Simulation summary

When fluorite-type Al₂Pt (Fm3̄m, #225) is calculated with DFT (PBE), the density of states within about 0.4 eV of the Fermi level is 0.383 states/eV per atom. We ran revPBE on the (10-10) surface of wurtzite GaN (P63mc) (13.9 Å film) and found that its calculated band gap is 1.60 eV. When bulk GaN (P63mc) is measured, the band gap is 3.42 eV (direct). When Y₆GaBCPb (P4mm, #99) is calculated with PET-OMAD-S (machine-learned potential), the bulk modulus is 71 GPa. When a (111) slab of NiSi₂ (Fm3̄m, #225) (t_film = 6.2 Å) is calculated with DFT (PBEsol), the surface energy is 1.26 J/m². We ran DFT (PBE) on B3 ZnO and found that its volume is 12.4 Å³ per atom. Experimentally, ZnO (P63mc) has a volume of 11.90 Å³/atom (293 K, diffraction). We ran DFT (PBEsol) on a (110) slab of chalcopyrite ZnGeAs₂ (I4̄2d, #122) (t_film = 6.1 Å) and found that its surface energy is 0.74 J/m². We ran DFT (PBE) on a (112̄0) slab of ZnSiN₂ (P3m1, #156) (t_film = 9.2 Å) and found that its mean distance to the nearest neighbour is 1.778 Å, its distance between the film's outermost nuclei is 8.363 Å and its shortest distance between two atoms is 1.648 Å. When InTlAg₂I₄ (I422, #97) is calculated with DFT (r2SCAN) (remark: doubtful: it includes the strain energy of another functional's geometry), the energy of mixing from AgTlI2 and AgInI2 in the I4/mcm structure is 0.249 meV/atom.